| Formula | Space group | System | experiment | Theory | Remark | Result |
|---|---|---|---|---|---|---|
| Sr₂SCl₂ | P3̄m1 | - | - | PBE0 | - | computed smallest direct gap 5.981 eV |
| Ba₂PbS₃ | P3̄m1 | - | - | DFT (PBEsol) | - | computed smallest direct gap 1.932 eV |
| MgPb₃Sn₂Te₆ | C2/m | - | - | hybrid DFT (HSE06) | - | computed smallest direct gap 0.934 eV; hole mass (harmonic mean over directions) 0.130 m_e |
| Zn₅S₂Se₃ | Imm2 | +2.4% uniaxial deformation along [010], cell otherwise fixed | ZnS0.4Se0.6 (alloy, F-43m): band gap = 2.83 eV (film, optical transmittance) | AM05 | - | computed smallest direct gap 1.364 eV |
| MgZnO₂ | P4/nmm | under 4.5 GPa pressure | MgZnO2 (alloy, P63mc): band gap = 4.5 eV (film) | PBEsol+U | - | computed smallest direct gap 3.220 eV |
| Be₃Zn₂SeTe₄ | R3m | uniaxially strained by -0.75% along [112̄0] | - | DFT (r2SCAN) | - | computed smallest direct gap 1.640 eV |
| Zn₂SSe | P6₃mc | - | - | GW (G0W0@HSE06) | - | computed smallest direct gap 3.155 eV |
| La₂Zn₂PSbO₂ | P4mm | - | - | sX-LDA | - | computed smallest direct gap 0.690 eV |
| Cd₂Al₂Se₃Te₂ | P3̄m1 | - | - | DD-r2SCANH | - | computed smallest direct gap 2.228 eV |
| ZnS (zinc sulphide) | P6₃mc | uniaxially strained by +1% along [11̄00] | unstrained ZnS (zincblende, F-43m): band gap = 3.54 eV (300 K, direct) | CAM-B3LYP | - | computed smallest direct gap 5.956 eV |
| HgZn₄Se₂Te₃ | R3m | - | - | hybrid DFT (HSE06) | - | computed smallest direct gap 0.640 eV |
| InTaO4 | Cmmm | +4.5% biaxial strain in the (001) plane | - | DD-RSH-CAM | - | computed smallest direct gap 4.715 eV |
| Pb₄Sn₂S₃Se₃ | C2/m | - | - | hybrid DFT (HSE06) | - | computed smallest direct gap 0.401 eV |
| magnesium metasilicate post-perovskite | Cmcm | applied [010]–[100] shear of +3.38% | unstrained MgSiO3 (enstatite, Pbca): band gap = 8.8 eV (300 K, normal-incidence specular reflectance) | hybrid DFT (HSE06) | - | computed smallest direct gap 7.088 eV; energy relative to the unstrained cell 2.086 meV/atom; shear stress 2.428 GPa |
| Cd₄SSe₂Te | R3m | - | - | HISS+SOC | - | computed smallest direct gap 0.854 eV |
| Al₄P₂AsSb | I4̄2m | - | - | hybrid DFT (HSE06) | - | computed smallest direct gap 1.722 eV |
| BiAs3S2Te4 | R3m | on the lattice of BiSb3S2Te4 | - | DFT (LDA) | - | computed smallest direct gap 0.165 eV |
| Li₂SiS₃ | Cmc2₁ | under 8 GPa pressure | - | DSH | - | computed smallest direct gap 5.221 eV |
| CdAs₂ (cadmium diarsenide) | I4₁22 | uniaxially strained by -2.25% along [110] | - | hybrid DFT (HSE06) | - | computed smallest direct gap 1.448 eV; energy relative to the unstrained cell 2.749 meV/atom; uniaxial stress, positive in tension -1.524 GPa |
| Se₂I | C2/m | - | - | HSE06+D3(BJ) | - | computed smallest direct gap 1.511 eV |
| Rb2BiOF5 | I4mm | - | - | DFT (r2SCAN) | - | computed smallest direct gap 2.416 eV |
| Sc5C3N | P63mc | +3% shear strain between [0001] and [1-100] | - | HSEsol | - | computed smallest direct gap 0.568 eV |
| Zn₄SSe₃ | P4̄3m | under 4 GPa pressure | - | DD-r2SCANH | - | computed smallest direct gap 3.121 eV |
| scheelite-type YVO4 | I41/a | -2% uniaxial strain along [001] | unstrained YVO4 (I41/amd): optical gap = 4.0 eV (approximate absorption edge) | DFT (LDA) | - | computed smallest direct gap 2.723 eV |
| CaTc₂O₈ | P3̄m1 | - | - | DD-RSH-CAM | - | computed smallest direct gap 6.727 eV |
| Ca₄P₂ClI | R3̄m | - | - | r2SCANh+SOC | - | computed smallest direct gap 2.766 eV |
| Cu₂ZnSnSe₂Te₂ | Fmm2 | - | - | hybrid DFT (HSE06) | doubtful | computed smallest direct gap 0.428 eV |
| Sr₂Ca₂SbBiO | I4mm | uniaxially strained by -1% along [001] | - | rev-vdW-DF2 | - | computed smallest direct gap 0.816 eV |
| AlAsSiSe | P3m1 | - | - | HSE06+D3 | - | computed smallest direct gap 2.470 eV |
| AlSb | F-43m | +1.5% shear strain between [110] and [001] | unstrained AlSb (zincblende, F-43m): smallest direct gap = 2.3 eV (0 K, at zone centre) | optB88-vdW | - | computed smallest direct gap 1.318 eV |
| SnSb₂Te₄ | R3̄m | - | - | hybrid DFT (HSE06) | - | computed smallest direct gap 0.459 eV |
| BiInO3 | Pna21 | +2.4% biaxial strain in the (001) plane, other dimensions held | - | DFT (LDA) | - | computed smallest direct gap 2.723 eV |